ZrWN2 [P-6m2], Sn_Zr defect, 12.5% Sn substitution / DFT-PBEsol / lattice parameter along the a axis 3.654 Å / lattice constant c 4.381 Å / average distance from the dopant site to its 5 nearest neighbors 2.091 Å / change in cell volume per atom 0.737 %
Cs2MnTe2 [C2/c], K_Cs defect, on 1 of 12 sublattice sites / HSEsol / theoretical width of the largest electronic gap close to EF 2.917 eV / theoretical highest occupied to lowest unoccupied eigenvalue gap 2.917 eV / total magnetic moment per cell 0.000 μ_B / largest single-site spin moment (m_max) 4.420 μ_B
Cd5STe4 [R3m], (11-20)-oriented surface, 4.5 Å slab / DFT-PBE / E_vac − E_VBM 5.1 eV
WMo [Cmmm] / PBE+rVV10L / DOS within ~0.2 eV of EF 0.532 states/eV per atom
ZnSiN2 (zinc silicon nitride) [R3m] / PBE0@PBE / theoretical min. direct gap 2.748 eV
beta-Si3N4 [P63/m], (0001) surface, 4.4 Å film / DFT (LDA) / E_vac − E_VBM 6.1 eV
LaLuO3 (lanthanum lutetium oxide) [P3m1] / MACE-MPA-0 (machine-learned potential) (remark: doubtful: the cell is unstable against strain in DFT) / elastic modulus C11 169.3 GPa / elastic modulus C12 150.1 GPa / elastic modulus C13 74.74 GPa / elastic modulus C33 147.1 GPa / elastic modulus C44 49.56 GPa
TaWSi4 [Cmmm], (010)-oriented surface, 11.9 Å slab / DFT-PBE (remark: doubtful: it includes the strain energy of another functional's geometry) / E_surf 2.3 J/m2
NiAs-type vanadium phosphide, (11-20)-oriented surface, 12.4 Å slab / rev-vdW-DF2 / vacuum work function 4.7 eV
Si2CGe [P3m1], B substituting for C (site 2 of 2), 25% B / GFN1-xTB (tight binding) / DOS within ~0.4 eV of EF 0.164 states/eV per atom
W3S5Te [Cm], ultrathin sheet, number of layers: 2 / PBE+D3(BJ) (remark: doubtful) / average electron effective mass 0.70 m_0
ZrTi3Si4 [Pm] / DFT-PBE / DOS within ~0.4 eV of EF 0.383 states/eV per atom
CrSiTe3 [R-3], sheet, 1 layer / DFT (LDA) / average electron effective mass 0.61 m_0
TiNb2MoN4 [P2/m], V_Mo^{0} defect, 32-atom simulation cell / DFT-PBEsol / DOS within ~0.4 eV of EF 0.380 states/eV per atom
α-iron, (001)-oriented surface, 12.7 Å slab / DFT-PBE / DOS within ~0.2 eV of EF 1.119 states/eV per atom / degree of spin polarisation around EF -4.99 % / largest single-site spin moment (m_max) 2.918 μ_B
GaAs (gallium arsenide), (110)-oriented surface, 16.1 Å slab / PBE+D3(BJ) (remark: doubtful: it includes the strain energy of another functional's geometry) / E_surf 0.8 J/m2 [measured: surface energy = 0.76 J/m² (single crystal, (110) face, double cantilever beam)]
BiSbSeTe2 [C2/m], ultrathin sheet, 1L nanosheet / r²SCAN+rVV10 / CBM depth below vacuum 4.3 eV
HfTiSi2 [P21/m], (010) surface, 5.6 Å film / DFT-PBE / nearest-neighbor distance averaged over all atoms 2.502 Å / z_max − z_min of the slab's atomic positions 3.974 Å / separation of the closest pair of atoms 2.397 Å
Cs4NaLiCo2F12 [R3m] / DFT-r2SCAN (remark: doubtful: the cell and its end members may not have kept one structure) / energy relative to the composition-weighted average of Cs2NaCoF6 and Cs2LiCoF6 in their R-3m forms -5.139 meV atom⁻¹
Cu (copper), (111)-oriented surface, 6.2 Å slab / DFT-PBE / E_surf 1.3 J/m2 [measured: Cu (Fm-3m): mean surface energy = 1.65 J/m² (solid-vapor)]
RuNiSi4 [P4/mmm] / DFT-PBEsol / volume per atom 14 Å^3/atom
alpha-molybdenum disilicide, Sb_Si defect, on 1 of 18 sublattice sites / DFT (LDA) / DOS within ~0.4 eV of EF 0.169 states/eV per atom
PtNi6 [C2/m], (100) surface, 10.0 Å film / DFT-PBEsol / vacuum work function 4.8 eV
Al3N2As [Imm2], (100)-oriented surface, 9.9 Å slab / r²SCAN+SOC / E_vac − E_VBM 5.4 eV
FeB-type hafnium monosilicide, (100)-oriented surface, 6.9 Å slab / optB88-vdW / vacuum work function 3.1 eV
Ge2N2O [Cmc21] / DFT-PBE / volume per atom 14 Å^3/atom [measured: volume = 13.68 Å³/atom (diffraction)]
Cd4Se3S [P-43m], Te substituting for S, 1 in 4 / DFT-PBE / substitution energy 0.4 eV
TaNbN2 [Imm2], B_N defect (next to 4 Nb and 2 Ta), 5% B substitution / DFT-r2SCAN / lattice parameter along the a axis 2.954 Å / b lattice parameter 11.51 Å / lattice constant c 5.124 Å / average distance from the dopant site to its 6 nearest neighbors 2.240 Å / change in cell volume per atom 0.699 %
AlGaO3 [R3c] / DFT-r2SCAN / volume per atom 9 Å^3/atom
Ba4ZrSnHf2O12 [I4/mmm] / DFT-PBE / volume per atom 15 Å^3/atom
KInS2 [I-42d] / PET-OMAD-S (machine-learned potential) (remark: doubtful: the cell is unstable against strain in DFT) / elastic modulus C11 61.64 GPa / elastic modulus C12 25.18 GPa / elastic modulus C13 19.45 GPa / elastic modulus C33 19.33 GPa / elastic modulus C44 9.11 GPa
Ga2AlP2As [P3m1] / PET-OMAD-S (machine-learned potential) / formation energy per atom -0.4 eV atom⁻¹